PtPdSi$_2$ [#11], -1.5% strain applied along the [100] axis by PW91 -> density of states within about 0.2 eV of the Fermi level 0.235 states/eV per atom
Sn3Si5 [P3m1] by revPBE (remark: doubtful: it includes the strain energy of another functional's geometry) -> energy of formation 0.22 eV per atom
Pb$_2$BiTaO$_6$ [#38] by PBE0@PBE -> calculated band gap 3.43 eV
Ga$_2$AlN$_3$ [#156], +1.6% strain applied along the [0001] axis by PBEsol -> lowest optical phonon at the zone centre (negative if imaginary) 121.1 cm⁻¹, mean electronic relative permittivity 5.456, long-wavelength refractive index (mean over directions) 2.336, birefringence (extraordinary less ordinary index) 0.017
Na2Mn3VO8 [R-3m], at 8 GPa by PBEsol -> change in volume -5.005 %
LaYCu2Sb4 [P4mm], +2.4% biaxial strain in the (110) plane, other dimensions held by SevenNet-l3i5 (machine-learned potential) -> energy relative to the unstrained cell 11.18 meV/atom, mean in-plane stress, positive in tension 2.918 GPa
Cd$_4$Se$_3$Te [#156], under biaxial strain of -2.4% in the (0001) plane by PBE -> lattice constant a 4.354 Å, lattice constant c 14.88 Å, density 5.536 g/cm³, mean distance to the nearest neighbour 2.689 Å, shortest distance from Se to its first shell of neighbours 2.664 Å, longest distance from Se to its first shell of neighbours 2.686 Å
ZrTi3O8 [Pm] by PBE -> calculated band gap 2.99 eV
LiInBr$_4$ [#156] by LDA -> volume 23.8 Å³ per atom
Zn$_4$WO$_7$ [#216], under biaxial strain of -1% in the (111) plane by LDA -> volume 12.2 Å³ per atom
TiPtSi [#216] by GW (G0W0 from PBEsol) -> calculated band gap 1.27 eV
Mn$_4$HgPb [#187], under biaxial strain of -2.4% in the (10-10) plane by LDA -> density of states within about 0.2 eV of the Fermi level 1.018 states/eV per atom, spin polarisation near the Fermi level 23.66 %, largest spin moment on one atom 3.062 μB
Cu4In3GaO8 [P2/m], at 3 GPa by PBEsol -> calculated smallest direct gap 0.514 eV
phase III KNO$_3$, +2% strain applied along the [1-100] axis by PET-OMAD-S+D3(BJ) (machine-learned potential) -> volume 14.5 Å³ per atom [measured: unstrained KNO3 (R3m): volume 15.53 Å³/atom (298 K, diffraction)]
Sn$_2$SbTaO$_6$ [#87] by HSE06@PBE -> calculated smallest direct gap 2.128 eV
α-quartz SiO$_2$ [#154] by PBE+D3(BJ) -> calculated band gap 5.87 eV [measured: band gap 9.0 eV (quartz, approximate)]
TaC [F-43m] by PBEsol -> density of states within about 0.2 eV of the Fermi level 0.360 states/eV per atom, mean Fermi velocity 6.934 10⁵ m/s
ScInN2 [P4/mmm] by r2SCAN -> shear modulus (Hill average) 126.0 GPa, Young's modulus (Hill average) 311.8 GPa, elastic constant C11 392.2 GPa, elastic constant C12 76.29 GPa, elastic constant C13 131.2 GPa
Sn₃SSeTe [I4mm, No. 107] by PET-OMat-S (machine-learned potential) (remark: without LO-TO splitting) -> top optical phonon 183 cm⁻¹
Pb$_2$CdSe$_3$ [#164] by r2SCAN -> shear modulus (Hill average) 23.02 GPa, Young's modulus (Hill average) 60.88 GPa, elastic constant C11 84.43 GPa, elastic constant C12 43.74 GPa, elastic constant C13 43.75 GPa
SrPd2AsP [I4mm] by PET-MAD-S 1.6 (machine-learned potential) -> volume 18.8 Å³ per atom
CsAu [Pm-3m], -0.75% uniaxial strain along [111] by PET-OMAD-S (machine-learned potential) -> energy relative to the unstrained cell 0.177 meV/atom, uniaxial stress, positive in tension -0.205 GPa
cubic WC, under biaxial strain of -1.5% in the (110) plane by rev-vdW-DF2 -> volume 10.3 Å³ per atom [measured: unstrained WC (P-6m2): volume 10.32 Å³/atom (diffraction)]
NiCuZn$_2$ [#47], +2.4% (010) biaxial strain, out-of-plane dimension fixed by vdW-DF-cx (remark: without LO-TO splitting) -> top optical phonon 250 cm⁻¹